- MnCoIrSi (No. 11): DFT (r2SCAN) formation enthalpy -0.53 eV atom⁻¹
- BeCr12GeO21 (No. 2): r2SCAN+U formation enthalpy -2.31 eV atom⁻¹
- Rb4BiBr3 (No. 142): r2SCAN+rVV10 formation enthalpy -1.58 eV atom⁻¹
- BaMnAs2 (No. 11): DFT (r2SCAN) formation enthalpy -0.96 eV atom⁻¹
- InGeSe3 (No. 162): vdW-DF3-opt2 formation enthalpy -0.38 eV atom⁻¹
- Li3VO4 (Imma), no spin: r2SCAN+U formation enthalpy -2.48 eV atom⁻¹
- TmPtIn (No. 189): DFT-PBE formation enthalpy -0.99 eV atom⁻¹
- Li3Sc3Te2O12 (No. 146): r2SCAN+rVV10 formation enthalpy -2.51 eV atom⁻¹
- Co3GeSi2 (No. 62): DFT (r2SCAN) formation enthalpy -0.30 eV atom⁻¹
- LaLu3O6 (R-3): r2SCANh formation enthalpy -3.78 eV atom⁻¹
- Li2PbYbF6 (No. 225): hybrid DFT (HSE06) formation enthalpy -3.02 eV atom⁻¹
- ordered AgIn0.5Al0.5Se2 (No. 17): r2SCAN+rVV10 formation enthalpy -0.60 eV atom⁻¹
- lithium tetrahydridogallate (LiGaH4) (No. 31): DFT (r2SCAN) formation enthalpy -0.15 eV atom⁻¹
- Li2Ni5CdSn2 (R3m): DFT (r2SCAN) formation enthalpy -0.12 eV atom⁻¹
- RbK2Cu3P2 (No. 166): DFT (r2SCAN) formation enthalpy -0.42 eV atom⁻¹
- SrBe4O5 (No. 1): r2SCANh formation enthalpy -2.98 eV atom⁻¹
- calcite-type barium carbonate: PBE0 formation enthalpy -2.33 eV atom⁻¹; vs experiment: BaCO3 (witherite, Pnma): formation enthalpy -1218.8 kJ/mol (298.15 K)
- HfAuAl (No. 62): DFT (r2SCAN) formation enthalpy -0.59 eV atom⁻¹
- cadmium hafnate (CdHfO3) (No. 140): r2SCANh formation enthalpy -2.67 eV atom⁻¹
- Li2Sb (No. 190): DFT (r2SCAN) formation enthalpy -0.67 eV atom⁻¹
- Zr9O (No. 12): DFT-PBEsol formation enthalpy -0.57 eV atom⁻¹
- ordered Cs0.5Rb0.5TaO3 (No. 12): DFT (r2SCAN) formation enthalpy -2.86 eV atom⁻¹
- CsMgTaO4 (No. 2): DFT (r2SCAN) formation enthalpy -2.85 eV atom⁻¹
- Rb2NaAu3As2 (No. 11): r2SCAN+rVV10 formation enthalpy -0.49 eV atom⁻¹
- UWB4 (Cmmm): DFT-PBE formation enthalpy -0.51 eV atom⁻¹
- vanadium trifluoride (VF3) (No. 227): DFT (r2SCAN) formation enthalpy -3.27 eV atom⁻¹; vs experiment: VF3 (R-3c): formation enthalpy -1263 kJ/mol, or -3.272 eV/atom (quoted experimental enthalpy)
- CaBi2IBr3 (No. 11): r2SCAN+rVV10 formation enthalpy -1.21 eV atom⁻¹
- copper(II) hexafluorotitanate (CuTiF6) (No. 14): r2SCAN+U formation enthalpy -2.85 eV atom⁻¹
- Gd2ONF (No. 164): DFT (r2SCAN) formation enthalpy -3.10 eV atom⁻¹
- Rb2Mn2HF5 (No. 8): r2SCAN+U formation enthalpy -2.56 eV atom⁻¹
- LiCd2 (No. 71): DFT (r2SCAN) formation enthalpy -0.21 eV atom⁻¹
- Ga4(BO3)3F3 (No. 3): DFT (r2SCAN) formation enthalpy -2.45 eV atom⁻¹